* InBi [P4/nmm], +3% biaxial strain in the (100) plane: WC (remark: doubtful) mean Fermi speed 6.644 10⁵ m/s
* Sb2AlNAs2 [P-3m1]: HSE12 theoretical band-gap energy 0.00 eV
* tetragonal TaTl2KSe4 [#121]: GAM (remark: without LO-TO splitting) highest-frequency Γ mode without LO–TO splitting 254 cm-1
* tetragonal lutetium digermanate: r2SCAN+D3(BJ)-ATM wavenumber of the lowest-lying optical phonon at the Brillouin zone centre (negative if imaginary) 59.08 cm-1, average electronic part of the relative permittivity 3.560, zero-frequency electronic refractive index (directional average) 1.887, signed birefringence (n_ε − n_ω) -0.010
* tetragonal Li2MgSiTe4 [#121]: GGA-PBEsol compression modulus 29 GPa
* 9R-zinc(II) sulfide: HSE06 V/N 19.9 Å3/atom; vs experiment: ZnS (4-layer polytype, P63mc): volume = 19.81 Å³/atom (diffraction)
* tetragonal ZnPt5Fe2 [#139], magnetic moments reversed on every other (100) plane: HSE12 mean density of states in a window of roughly ±0.4 eV centred on E_F 0.293 states/eV per atom, largest atomic spin magnetic moment 3.800 Bohr magnetons
* trigonal ordered Zn0.5Hg0.5S0.5Se0.5 [#156], cell parameters taken from CdHgSSe: GGA-PBEsol average nearest-neighbour interatomic distance 2.497 Å, avg. NN distance at the Zn site (4 neighbors) 2.533 Å
* SOCl2 [P21/c]: N12 theoretical band-gap energy 3.85 eV
* monoclinic Co2Au2TeO6 [#12], (010) biaxial strain, ε = +3%: r²SCAN distance from Te to its farthest first-shell neighbor 1.990 Å, strain component in the direction normal to (010) -2.055 %
* Co3AsO8 [R-3m], at 20 GPa: GGA-PBEsol theoretical band-gap energy 0.00 eV
* trigonal RuCrMo2N4 [#164], P-3m1 configuration, 18% heteroatomic pairs: r²SCAN a-axis length 2.835 Å, cell parameter along the c axis 10.92 Å, ρ 8.759 g/cm³, average nearest-neighbour interatomic distance 2.107 Å